Calculated properties

Formula, Symmetry, Case, Theory, Remark, Result, experiment
wurtzite-stannite Ag2HgSnS4(120) surface, -, -, r2SCAN+rVV10, perhaps lowered by a distortion, surface energy 0.3 J/m2, -
CsCl-type IrGa, Pm-3m, -, time-dependent LDA, -, main peak of electron energy loss by TDDFT 24.2 eV, -
Ca3CoNb2O9, P2_1/c, -, DFT (r2SCAN), -, density 4.73 g/cm³; energy above competing phases -4 meV/atom; cohesive energy 6.25 eV/atom, -
CaLaMgTaO6, P2_1, temperature: 300, Boltzmann equation in r2SCAN, -, "mean lattice thermal conductivity in r2SCAN at 300 K 3.57 W/(m K); lattice thermal conductivity in its worst direction at 300 K by the Boltzmann equation in r2SCAN 3.44 W/(m K); ratio of the best direction's lattice thermal conductivity to the worst's at 300 K by the Boltzmann equation in r2SCAN 1.12; mean width of the phonons, as a share of their frequency, at 300 K by the Boltzmann equation in r2SCAN 2.46 %; share of the lattice thermal conductivity that is tunnelling between modes at 300 K by the Boltzmann equation in r2SCAN 12.68 %", -
Zn2TeSe, P3m1, -, TASK, -, calculated excess of the least direct gap over the band gap in TASK 0.00 eV, -
orthorhombic PdGe, -, -, DFT (r2SCAN), -, resistivity at 300 K 15 μΩ cm, PdGe (Pnma): resistivity 13 μΩ cm (grown by annealing Pd film on undoped Ge(001))
Zr4Os2In5, Pbam, -, DFT (r2SCAN), -, volume 21 Å³/atom, -
orthorhombic ZnGeN2, -, -, hybrid DFT (HSE06), -, calculated band gap 3.3 eV, "band gap 3.4 eV (beta-NaFeO2-type orthorhombic, powder, UV-vis diffuse reflectance)"
Ca2FePtO6, P21/c, -, r2SCAN+U, -, formation energy -2.0 eV/atom, -
U2Ru3P, R-3m, -, DFT (r2SCAN), -, formation energy -0.6 eV/atom, -
Ca5Ni2Sb, I4/mcm, -, DFT (r2SCAN), -, density 3.38 g/cm³; energy above competing phases 53 meV/atom; cohesive energy 3.19 eV/atom; states at Fermi level 0.51 per eV per atom, -
KRh4Sb12, Im-3, -, G₀W₀@r2SCAN, -, lifetime of electrons at 2 eV by G0W0 8.1 fs; inelastic mean free path of electrons at 2 eV by G0W0 3.2 nm; inelastic mean free path of electrons at 5 eV by G0W0 1.2 nm; lifetime of holes at 2 eV by G0W0 13.8 fs; inelastic mean free path of holes at 2 eV by G0W0 3.4 nm, -
Hf4PdC3, P6_3/mmc, temperature: 300, Boltzmann equation in r2SCAN, "without scattering by electrons; metallic, and in good metals electrons carry most of the heat; the lattice part leaves out scattering by electrons, so may be too high", mean lattice thermal conductivity at 300 K by the Boltzmann equation in r2SCAN 7.03 W/(m K); lattice thermal conductivity in its worst direction at 300 K by the Boltzmann equation in r2SCAN 3.34 W/(m K); ratio of the best direction's lattice thermal conductivity to the worst's at 300 K by the Boltzmann equation in r2SCAN 2.66, -
SrCa3La2Bi2O12, P1, -, r2SCANh, -, static dielectric constant 20, -
LaIr2O6(0001) surface, P-31m, -, DFT (r2SCAN), -, surface energy 1.0 J/m2, -
ZnBe3Te4, I-42m, temperature: 300, DFT (r2SCAN), -, lattice thermal conductivity along c at 300 K by the Boltzmann equation in r2SCAN 20.23 W/(m K), -
ZnAlON, P3m1, -, DFT (r2SCAN), -, density 4.63 g/cm³; energy above competing phases 6 meV/atom; cohesive energy 4.86 eV/atom, -
Cd4ZnSe5, R3m, -, evGW0 from r2SCAN, -, least direct gap by evGW0 1.87 eV, -
ZrSe2S, P2_1/m, -, r2SCAN+rVV10, -, magnetic moment 0.0 μB/atom, -
LaMoO3, Pnma, temperature: 300, Boltzmann equation in r2SCAN+U, -, "mean width of the phonons, as a share of their frequency, at 300 K by the Boltzmann equation in r2SCAN+U 2.20 %; share of the lattice thermal conductivity that is tunnelling between modes at 300 K by the Boltzmann equation in r2SCAN+U 7.18 %", -
Hg2WO4, C2/c, -, r2SCANh, -, calculated band gap 2.8 eV, -
Fe11Co5, P4/mmm, -, "Meep, on r2SCAN", -, contrast of the mask's dense lines 94.1 %; mask's difference in best focus between two pitches 15.4 nm, -
YHf3N4, Cmmm, -, DFT-PBEsol, -, formation energy -1.9 eV/atom, -
YBi2O4I, P4/mmm, -, r2SCAN+rVV10, -, shear modulus 45 GPa; Young's modulus 112 GPa, -